## NiFe2Mn (P4/mmm)
PBEsol results
remark: doubtful
stiffness matrix element C12: 21.93 GPa
stiffness matrix element C13: 151.5 GPa
stiffness matrix element C33: 323.5 GPa
stiffness matrix element C44: 171.6 GPa
maximum local spin moment: 1.823 μB
νH: 0.248

## CrH3 (Pm-3m)
PBEsol results
stiffness matrix element C12: 49.96 GPa
stiffness matrix element C44: 121.0 GPa
νH: 0.168
speed of sound (longitudinal, polycrystalline): 8.659 km s⁻¹
transverse sound velocity vt of the polycrystalline aggregate: 5.471 km s⁻¹
Debye temperature derived from elastic moduli: 1051 K

## CuCoTi2 (P4/mmm)
PBEsol results
stiffness matrix element C12: 152.5 GPa
stiffness matrix element C13: 148.1 GPa
stiffness matrix element C33: 185.0 GPa
stiffness matrix element C44: 46.13 GPa
maximum local spin moment: 0.598 μB
νH: 0.402

## UGeS (I4/mmm)
PBEsol results
stiffness matrix element C12: 117.2 GPa
stiffness matrix element C13: 48.22 GPa
stiffness matrix element C33: 177.4 GPa
stiffness matrix element C44: 76.96 GPa
νH: 0.220
speed of sound (longitudinal, polycrystalline): 4.582 km s⁻¹

## CoAg (P4/nmm)
LDA results
stiffness matrix element C12: 102.0 GPa
stiffness matrix element C13: 149.2 GPa
stiffness matrix element C33: 209.3 GPa
stiffness matrix element C44: 75.29 GPa
maximum local spin moment: 1.577 μB
magnetocrystalline anisotropy energy (positive for an easy axis): -0.108 meV atom⁻¹

## full-Heusler FeCo2Si
BEEF-vdW results
stiffness matrix element C12: 162.4 GPa
stiffness matrix element C44: 132.4 GPa
maximum local spin moment: 2.819 μB
νH: 0.300
speed of sound (longitudinal, polycrystalline): 6.519 km s⁻¹
transverse sound velocity vt of the polycrystalline aggregate: 3.486 km s⁻¹
experiment: ordered moment 2.6 μB (L2_1 full Heusler, for Fe, 300 K, XMCD at L2)

## AlFe2Mn (P4/mmm)
LDA results
stiffness matrix element C12: 216.4 GPa
stiffness matrix element C13: 186.7 GPa
stiffness matrix element C33: 206.6 GPa
stiffness matrix element C44: 153.8 GPa
maximum local spin moment: 1.957 μB
magnetocrystalline anisotropy energy (positive for an easy axis): -0.022 meV atom⁻¹

## Bi2UY (P4/mmm)
PBEsol results
stiffness matrix element C12: 91.78 GPa
stiffness matrix element C13: 7.37 GPa
stiffness matrix element C33: 179.9 GPa
stiffness matrix element C44: 8.29 GPa
maximum local spin moment: 2.359 μB
νH: 0.371